DFT results

formula  symmetry  system  functional  remark  result  measured
orthorhombic AgCu₂AsO₄  Pmn2₁  -  r2SCAN meta-GGA  -  bulk modulus 91 GPa  -
rhombohedral CdSiF₆  R3̄  -  r²SCAN+D3(BJ)-ATM  -  static permittivity 5  -
K3Li2I5  Imm2  -  r2SCAN meta-GGA  -  volume 40 Å³ per atom  -
eta-AuSn₄  Ccce  -  rVV10  -  theoretical band gap 0.0 eV  -
Ba2Cu3AgO4  C2/m  -1% uniaxial strain along [010]  r²SCAN+rVV10  -  theoretical band gap 1.9 eV  -
tetragonal In₂Te₅ (diindium pentatelluride)  I4/m  -4.5% biaxial strain in the (001) plane, other dimensions held  HLE16  -  theoretical band gap 1.2 eV  -
orthorhombic Al₃InP₃Sb  Pmm2  -  DFT (PBEsol)  doubtful  static permittivity 12  -
trigonal Mn₂NiPt₉  P3̄m1  -  PBEsol+SOC  -  density of states within about 0.4 eV of the Fermi level 1.101 states/eV per atom; largest spin moment on one atom 3.610 μB; largest orbital moment on one atom, in size 0.024 μB  -
trigonal HfTiGaC  P3̄m1  -  PET-OMAD-S (machine-learned potential)  -  energy of formation -0.8 eV per atom  -
monoclinic In₃AlN₄  Cm  -  DFT (PBEsol)  doubtful: the gap is so narrow that the bands may be crossed or inverted  theoretical smallest direct gap 0.248 eV  -
L12 Pt₃Ag  Pm3̄m  +1.6% biaxial strain in the (001) plane  HSE06 hybrid DFT  -  volume 16 Å³ per atom  unstrained Pt3Ag (Pm-3m): volume = 14.83 Å³/atom (diffraction)
tetragonal NiAu  P4/nmm  -  PBEsol+SOC  -  net moment 0.2 μB per atom  -
K2LiNbO4  I-4  -  DFT (PBEsol)  -  density 3.109 g/cm³; mean distance to the nearest neighbour 2.084 Å; lattice constant a 5.765 Å; lattice constant c 7.779 Å; mean distance from the Li site to its 4 nearest neighbours 1.992 Å  -
cubic BaSrAuP  F4̄3m  -  r2SCAN meta-GGA  without LO-TO splitting  top optical phonon 146 cm⁻¹  -
cubic HfFeIrGa  F4̄3m  -  DFT (PBEsol)  -  density of states within about 0.2 eV of the Fermi level 0.147 states/eV per atom; shear modulus (Hill average) 101.4 GPa; Young's modulus (Hill average) 263.7 GPa; elastic constant C11 339.1 GPa; elastic constant C12 161.2 GPa; elastic constant C44 110.6 GPa  -
trigonal Si₂CGe  P3m1  +2.4% biaxial strain in the (0001) plane, other dimensions held  vdW-DF3-opt1  -  density of states within about 0.2 eV of the Fermi level 0.191 states/eV per atom; mean Fermi velocity 4.168 10⁵ m/s; energy relative to the unstrained cell 12.34 meV/atom; mean in-plane stress, positive in tension 5.329 GPa  -
rhombohedral Sc₂CF₂  R3̄m  +1.5% biaxial strain in the (0001) plane  r²SCAN+D3(BJ)  -  volume 13 Å³ per atom  -
orthorhombic InS (indium monosulfide)  Pnnm  -4.5% biaxial strain in the (010) plane  r2SCAN meta-GGA  -  energy relative to the unstrained cell 19.85 meV/atom; mean in-plane stress, positive in tension -3.004 GPa  -
tetragonal K₂MgI₄  I4/mmm  -  r2SCAN meta-GGA  without LO-TO splitting  top optical phonon 178 cm⁻¹  -
tetragonal Zr₈AsP₃  I4mm  -  DFT (PBEsol)  -  longitudinal speed of sound in a polycrystal 5.817 km/s; transverse speed of sound in a polycrystal 3.091 km/s; elastic Debye temperature 390.1 K  -
Hf4InPtN2  P-6m2  -  HSE06 hybrid DFT  -  energy of formation -1.2 eV per atom  -
cubic IrPS  P2₁3  +1.2% uniaxial strain along [001]  HSE06 hybrid DFT  -  density 9.379 g/cm³; mean distance to the nearest neighbour 2.224 Å; shortest distance from P to its first shell of neighbours 2.166 Å; longest distance from P to its first shell of neighbours 2.354 Å; mean transverse strain -0.167 %  unstrained IrPS (pyrite type): density = 9.4 g/cm³ (298 K, X-ray density)
orthorhombic TaNbPd₄  Pmmm  -  TM  doubtful: it includes the strain energy of another functional's geometry  energy of formation -0.4 eV per atom  -
hexagonal close-packed titanium  -  +1.5% biaxial strain in the (10-10) plane, other dimensions held  r2SCAN meta-GGA  -  electron-phonon coupling constant λ 0.557; electrons' mean free path at 300 K 2.785 nm  unstrained Ti (P63/mmc): electron–phonon coupling constant = 0.38 (empirical, from tunnelling, Tc and specific heat)
orthorhombic Ga₂Al₂As₃Sb  Cmm2  -  DFT-LDA  without LO-TO splitting  top optical phonon 362 cm⁻¹  -
TiGeO4  I-4m2  -2.4% biaxial strain in the (001) plane  PET-OMAD-S+D3(BJ) (machine-learned potential)  -  volume 11 Å³ per atom  -
rhombohedral CsBaN₃O₆  R3  -  HSE06 hybrid DFT  -  lowest optical phonon at the zone centre (negative if imaginary) 30.16 cm⁻¹  -
tetragonal In₄GaAl₃Sb₈  I4̄m2  -  DFT (PBEsol)  without LO-TO splitting  top optical phonon 304 cm⁻¹  -
hexagonal ZrAl₂ (zirconium dialuminide)  P6/mmm  -  vdW-DF3-opt2  without LO-TO splitting  top optical phonon 405 cm⁻¹  -
rhombohedral Cd₄ZnS₄Se  R3m  -  r2SCAN meta-GGA  without LO-TO splitting  top optical phonon 320 cm⁻¹  -
TiNbAl  P63/mmc  -  r2SCAN meta-GGA  -  resistivity at 300 K 27 μΩ cm  -
Ruddlesden-Popper Ba₂ZrO₄  -  -  DFT (PBEsol)  -  theoretical band gap 3.0 eV  -